Calculated properties

When monoclinic ordered In2Se2.5S0.5 (No. 12) is calculated with r²SCANh, the V/N is 25.5 Å³/atom.

When TlGeTeO6 (P312) is calculated with r²SCAN+rVV10, the V/N is 13.5 Å³/atom.

We ran r²SCAN+U on orthorhombic perovskite CrLaO3 and found that its V/N is 11.8 Å³/atom. When it is measured, the volume is 11.71 Å³/atom (diffraction).

We ran r2SCAN on tetragonal B2Hf2Ta (No. 127) (no spin) and found that its V/N is 13.9 Å³/atom.

We ran r2SCAN on monoclinic CsGaSTe (No. 9) and found that its V/N is 37.4 Å³/atom.

We ran r2SCAN on Y12Hf15N28 (R3m) and found that its V/N is 12.9 Å³/atom.

When tetragonal Pd25Te8V5 (No. 87) is calculated with PBEsol, the V/N is 18.8 Å³/atom.

When rhombohedral GaO6PbSrTa (No. 146) is calculated with r2SCAN, the V/N is 12.4 Å³/atom.

When tetragonal CdLi2O4Si (No. 121) is calculated with r2SCAN, the V/N is 10.8 Å³/atom. Experimentally, CdLi2O4Si (Pnma) has a volume of 11.11 Å³/atom (diffraction).

We ran r2SCAN on monoclinic La3Nb8O24 (No. 12) and found that its V/N is 14.0 Å³/atom.

We ran r2SCAN on monoclinic LaNO4SiTh (No. 14) and found that its V/N is 14.5 Å³/atom.

When monoclinic Ba2MoO6Sr (No. 14) is calculated with r2SCAN, the V/N is 15.8 Å³/atom.

When Hf2O7Y2 pyrochlore is calculated with r²SCAN+rVV10, the V/N is 12.9 Å³/atom.

We ran r2SCAN on orthorhombic B3BeNaO6 (No. 20) and found that its V/N is 11.0 Å³/atom. Experimentally, B3BeNaO6 (Pna21) has a volume of 10.85 Å³/atom (293 K, diffraction).

We ran r2SCAN on orthorhombic CsGe12Te2Y14 (No. 71) and found that its V/N is 24.7 Å³/atom.

When orthorhombic BiCsMg (No. 63) is calculated with r2SCAN, the V/N is 40.6 Å³/atom.

When cubic TiW3 (No. 225) is calculated with PBEsol, the V/N is 15.5 Å³/atom.

When tetragonal Ge3LiP3 (No. 87) is calculated with r²SCAN+rVV10, the V/N is 23.2 Å³/atom.

We ran r2SCAN on monoclinic B30Ni31 (No. 12) and found that its V/N is 8.2 Å³/atom.

When orthorhombic La9Rh2Te7 (No. 71) is calculated with r²SCAN+rVV10, the V/N is 32.5 Å³/atom.

We ran r2SCAN on trigonal Be2CaO5Si (No. 159) and found that its V/N is 9.3 Å³/atom.

We ran r2SCAN on orthorhombic Ir5MoPt3 (No. 44) and found that its V/N is 14.7 Å³/atom.

When Ca2Pb2YInTe6 (C2/m) is calculated with r2SCAN, the V/N is 33.9 Å³/atom.

We ran HSE06+D3 on monoclinic Al2Cd2Te5 (No. 5) and found that its V/N is 31.1 Å³/atom.

When Mg15Hf16OsN32 (P-4m2) is calculated with r²SCANh, the V/N is 11.0 Å³/atom.

When monoclinic Ni2O8Te3 (No. 15) is calculated with r²SCAN+U, the V/N is 14.2 Å³/atom.

When Zr2Ti3N6 (Cmmm) is calculated with r2SCAN, the V/N is 11.2 Å³/atom.

When Na2Ti5O11 (C2/m) is calculated with PBEsol, the V/N is 11.3 Å³/atom.

When triclinic CuO3V (No. 2) is calculated with r²SCAN+U, the V/N is 12.3 Å³/atom.

When monoclinic ordered YGe0.125Si0.875 (No. 5) is calculated with r2SCAN, the V/N is 21.9 Å³/atom.

When monoclinic Se10W3 (No. 5) is calculated with r²SCAN+rVV10, the V/N is 24.9 Å³/atom.

When hexagonal TeTm8 (No. 189) is calculated with r2SCAN, the V/N is 29.5 Å³/atom.